Simulation summary

HSE06@PBE gives PbZnS2 (P3m1) a calculated E_g of 1.57 eV. HSE06 predicts that Sn2GeSiO8 (Pm) has a calculated E_g of 3.34 eV. PBE predicts that CuAl2 (Fm-3m) (at the lattice parameters of AuAl2) has a calculated E_g of 0.00 eV. As measured, unstrained CuAl2 (CuAl2 type, I4/mcm) has a band gap of 0 eV (a metal, no gap). rev-vdW-DF2 predicts that PtTeSe (P3m1) has a calculated E_g of 0.00 eV. HSE06@PBE gives CdBiO2Cl (P2_1/m) (+1% uniaxial deformation along [001]) a calculated E_g of 3.99 eV. PBEsol predicts that MnFe2Co (P-6m2) (remark: doubtful) has a calculated E_g of 0.00 eV. r²SCAN gives CaZn2Cu3 (Cmmm) (+3% strain along [100], no Poisson relaxation) a calculated E_g of 0.00 eV. LDA predicts that Sc3InN4 (C2/m) (-3% isotropic strain within the (001) plane) has a calculated E_g of 0.81 eV. LDA gives MnFe2Pd4Ni5 (Pmm2) (+1% biaxial strain in the (001) plane) a calculated E_g of 0.00 eV. PBE gives cubic BAs (F-43m) a calculated E_g of 1.23 eV. Measurements on it find a band gap of 1.82 eV (zincblende). HSEsol gives Cd2SeTe (R3m) (-3% isotropic strain within the (0001) plane) a calculated E_g of 0.84 eV. HSE06@PBE predicts that Sb4STe5 (Pm) (remark: doubtful: the k-points may have missed a band edge, or a crossing of bands) has a calculated E_g of 0.34 eV. PBE0@PBE gives a two-dimensional structure of GaSBr (isotropic in-plane strain of +0.5%) a calculated E_g of 3.13 eV. HSE06 predicts that MgZnSe2 (P3m1) (+2.4% biaxial strain in the (0001) plane, other dimensions held) has a calculated E_g of 2.39 eV. HSE06@PBE predicts that a sheet of WSeTe (+2.4% biaxial strain in its plane) has a calculated E_g of 1.46 eV. HSE06 gives Na4MgTe2Cl2 (I4/mmm) (-0.75% uniaxial deformation along [110]) (remark: doubtful: the step to a band edge, which was taken from another method's bands, may not hold here) a calculated E_g of 1.40 eV. HSEsol predicts that Sc3AlN4 (Cmmm) (+1.6% biaxial strain in the (001) plane, other dimensions held) has a calculated E_g of 1.31 eV. PBEsol gives SiC (Cm) (+0.8% uniaxial strain along [010]) a calculated E_g of 0.00 eV. When unstrained SiC (P63mc) is measured, the band gap is 3.33 eV (optical). r2SCAN+rVV10 predicts that SrCd2P2 (P-3m1) has a calculated E_g of 1.32 eV. Experimentally, it has a band gap of 1.29 eV (a direct gap, at 298 K, by photoluminescence, on a powder). PBE predicts that a two-dimensional structure of HfSn2SSe5 (+0.5% uniaxial strain along the shortest lattice vector) has a calculated E_g of 0.35 eV. TPSS predicts that a sheet of CoIrCl6 (+1.5% biaxial strain in its plane) has a calculated E_g of 1.08 eV. HSE06 predicts that Cd4Te3Se (P-43m) (+1% isotropic strain within the (111) plane) has a calculated E_g of 0.96 eV. PBEsol predicts that a sheet of SnCuO2 (+4.5% uniaxial strain in its plane, at right angles to a shortest lattice vector, other dimensions held) has a calculated E_g of 0.00 eV. PBE+D3(BJ) gives CdZnTe2 (P3m1) (+1.6% biaxial strain parallel to (0001), zero out-of-plane strain) a calculated E_g of 0.82 eV. HSE06@PBE gives SnGeSi2O8 (P3m1) a calculated E_g of 5.03 eV. r²SCAN predicts that Hf3SnO8 (P-4m2) (pressurized to 2 GPa) has a calculated E_g of 3.35 eV. GW (G0W0@PBE) gives Pb2STe (P3m1) a calculated E_g of 0.18 eV. GW (G0W0@PBE) gives rutile MgF2 (P42/mnm) (-1.5% uniaxial strain along [100]) a calculated E_g of 11.42 eV. In experiments on unstrained MgF2 (P42/mnm), the band gap is 12.4 eV (reflectance). HSE06@PBE predicts that monoclinic NaOH (-1% uniaxial deformation along [100]) has a calculated E_g of 4.61 eV. r²SCAN gives KCuH3 (I4/mcm) a calculated E_g of 0.00 eV. PBE0@PBE gives a sheet of In4Te2SeS a calculated E_g of 2.34 eV. optB88-vdW predicts that ScNbCS (R3m) has a calculated E_g of 0.00 eV.